Task: estimate the r2SCAN+rVV10 result for SrLa2P [R-3m].
Answer: quadrupole coupling size (La) 1.62 MHz, highest NQR line (La) 0.346 MHz, field gradient Vzz (P) 0.44 ×10²¹ V/m² and field gradient's asymmetry (P) 0.00

Q: What does r2SCAN + spin-orbit coupling give for WCrCoIr [Pmmm]?
A: The orbital moments (spins along c, Co) is 0.082 μB and the orbital moments (spins along b, W) is -0.046 μB.

Q: What does GW (G0W0@r2SCAN) give for delafossite CuTaN2 [R-3m]?
A: The calculated least direct gap is 1.49 eV, the calculated band gap with spin-orbit coupling is 1.15 eV and the calculated least direct gap with spin-orbit coupling is 1.47 eV.
Experiment gives CuTaN2 (R-3m) an optical gap of 1.5 eV (powder, diffuse reflectance).

Task: estimate the hybrid DFT (HSE06) result for positive charge carriers (holes) in orthorhombic scandium molybdate (remark: The holes are so heavy that they may hop rather than move in bands, which the calculation assumes).
Answer: highest power factor over relaxation time (600 K) 8.6 ×10¹⁰ W/(m K² s) and highest power factor over relaxation time (900 K) 9.3 ×10¹⁰ W/(m K² s)

Q: What does r2SCAN + spin-orbit coupling give for CrRh2 [No. 194]?
A: The orbital moments (spins along [120], Cr) is 0.028 μB, the orbital moments (spins along [120], Rh) is 0.016 μB and the orbital moments (spins along c, Cr) is 0.000 μB.

Q: What does r2SCAN + spin-orbit coupling give for FeNi14Al [Amm2]?
A: The magnetic anisotropy constant is 0.070 MJ/m³ and the magnetic anisotropy energy is 0.0050 meV per magnetic atom.

Q: What does r2SCAN with HSE06 band edges give for interstitial Sr in SrCuAs [P63/mmc] (remark: further charges may be stable)?
A: The transition level above valence band (+2/+1) is 0.25 eV, the transition level below conduction band (+2/+1) is 0.28 eV, the transition level above valence band (+1/0) is 0.49 eV and the transition level below conduction band (+1/0) is 0.04 eV.

Task: estimate the DFT (r2SCAN) result for the neutral Ir vacancy in bismuth iridate [No. 227] (in the iridium-rich limit).
Answer: unrelaxed formation energy 5.96 eV